First-principles data

When spinel cadmium aluminum oxide is calculated with DFT (PBEsol) (remark: doubtful: it includes the strain energy of another functional's geometry), the energy of formation is -2.48 eV per atom. As measured, it has a formation enthalpy of -1917 kJ/mol (298 K, Kubaschewski's thermochemical tables). We ran SevenNet-0 (machine-learned potential) on a sheet of ZrTiTe2Se2 and found that its energy of formation is -1.02 eV per atom. When Bi substituting for Si in Ge3Si3N8 [R3] (1 in 6) is calculated with DFT (PBEsol), the substitution energy is 6.00 eV. When YHg [Pm-3m] is calculated with WC, the density of states within about 0.2 eV of the Fermi level is 1.111 states/eV per atom and the mean Fermi velocity is 3.274 10⁵ m/s. When the magnesium monoxide (001) surface [Fm-3m] (slab thickness = 8.5 Å) is calculated with r2SCAN meta-GGA (remark: doubtful: it includes the strain energy of another functional's geometry), the surface energy is 1.16 J/m². As measured, it has a surface energy of 1.2 J/m² (rock-salt, (001) face). When an atomically thin sheet of ordered WTe0.25Se1.75 is calculated with DFT (PBEsol) (remark: doubtful), the electron affinity is 3.39 eV. When the Ga2InN3 (010) surface [Imm2] (slab thickness = 5.0 Å) is calculated with HSE06@PBE, the calculated smallest direct gap is 2.092 eV. When InH3O3 [P63/m] is calculated with DFT (PBEsol), the mean electronic relative permittivity is 3.255, the long-wavelength refractive index (mean over directions) is 1.804 and the birefringence (extraordinary less ordinary index) is 0.188. Experimentally, InH3O3 (dzhalindite, Im-3) has a refractive index of 1.716 (at 589 nm). We ran HSE06@PBE on the (010) surface of Ta2O5 [Pmmn] (19.7 Å film) and found that its electron affinity is 3.98 eV. Measurements on Ta2O5 (phase not stated) find an electron affinity of 3.3 eV. When the Mo2TiS4 (010) surface [C2/m] (slab thickness = 4.7 Å) is calculated with r2SCAN meta-GGA, the work function is 4.74 eV. When the In3Ni2 (10-10) surface [P-3m1] (slab thickness = 7.5 Å) is calculated with SevenNet-0 (machine-learned potential), the surface energy is 0.93 J/m². When the Al5GaP2As4 (010) surface [Cm] (slab thickness = 12.0 Å) is calculated with DFT (PBE), the electron affinity is 4.25 eV. We ran DFT (PBE) on the Ga2InPAs2 (100) surface [Imm2] (slab thickness = 6.1 Å) (remark: doubtful: it includes the strain energy of another functional's geometry) and found that its surface energy is 0.58 J/m². When an atomically thin sheet of CuSbPCl [P3m1] (1-layer) is calculated with DFT-LDA (remark: doubtful), the ionization potential is 6.22 eV. We ran DFT (PBEsol) on Ag_Zn× in ZnCuAgPt [Pmm2] (simulation box of 32 atoms) and found that its density of states within about 0.4 eV of the Fermi level is 0.320 states/eV per atom. When V_Sb× in K2Sb2ZrS6 [P-3] (simulation box of 33 atoms) is calculated with r2SCAN meta-GGA, the calculated widest gap near the Fermi level is 1.579 eV and the calculated gap between filled and empty levels is 0.000 eV. When In_i× in ordered InSe0.75S0.25 [P3m1] (32 atoms per supercell, pure elements as reference) is calculated with PBE+D4 (remark: doubtful: it includes the strain energy of another functional's geometry), the defect formation energy is 1.39 eV. When the ordered Sc0.5In0.5N (11-20) surface [R-3m] (slab thickness = 6.6 Å) is calculated with DFT (PBE), the electron affinity is 3.99 eV. We ran DFT (PBE) on the AuIrMn2 (110) surface [P4/mmm] (slab thickness = 7.9 Å) (remark: not the ground state) and found that its calculated band gap is 0.00 eV. We ran HSE06@PBE on the zinc monoxide (110) surface [F-43m] (slab thickness = 9.7 Å) and found that its electron affinity is 4.62 eV. Measurements on ZnO (P63mc) find an electron affinity of 4.2 eV (approximate value). We ran PET-OMat-S (machine-learned potential) on the (10-10) surface of ZrTaN2 [P-3m1] (10.4 Å film) and found that its surface energy is 1.37 J/m². When an atomically thin sheet of platinum(IV) selenide is calculated with HSE06@PBE, the electron affinity is 4.16 eV. We ran DFT-LDA on WTaS3Se [P3m1] (remark: doubtful) and found that its density of states within about 0.4 eV of the Fermi level is 0.350 states/eV per atom. When Ga2AlAs3 [P3m1] is calculated with optB86b-vdW (remark: doubtful: it includes the strain energy of another functional's geometry), the energy of formation is -0.37 eV per atom. We ran DFT (PBE) on an atomically thin sheet of SnHfSe4 [P2/m] (3 monolayers) and found that its work function is 5.81 eV. When Cd_S× in stannite copper cadmium tin sulphide [I-42m] (32 atoms per supercell, pure elements as reference) is calculated with DFT (PBE), the defect formation energy is 2.00 eV. We ran DFT (PBE) on the palladium diselenide (001) surface [Pa-3] (slab thickness = 9.3 Å) and found that its mean distance to the nearest neighbour is 2.474 Å, its distance between the film's outermost nuclei is 7.872 Å and its shortest distance between two atoms is 2.403 Å. When the (010) surface of SnSi3 [Fmm2] (9.6 Å film, hydrogen-capped) is calculated with PET-MAD-S 1.6 (machine-learned potential), the surface energy relative to the bulk and H2 molecules is 0.386 J/m². We ran r2SCAN meta-GGA on the (010) surface of ZrTiSi4 [Amm2] (7.2 Å film) and found that its density of states within about 0.2 eV of the Fermi level is 0.643 states/eV per atom. We ran MACE-MPA-0+D3(BJ) (machine-learned potential) on alpha-quartz silicon(IV) oxide and found that its volume is 12.6 Å³ per atom. Experimentally, it has a volume of 13.03 Å³/atom (diffraction). When the (11-20) surface of L11 NiCu [R-3m] (5.0 Å film) is calculated with MEAM (force field), the surface energy is 1.65 J/m². When C_i× in GeSi4C4Sn [Cm] (simulation box of 30 atoms) is calculated with DFT (PBE), the density of states within about 0.4 eV of the Fermi level is 0.063 states/eV per atom.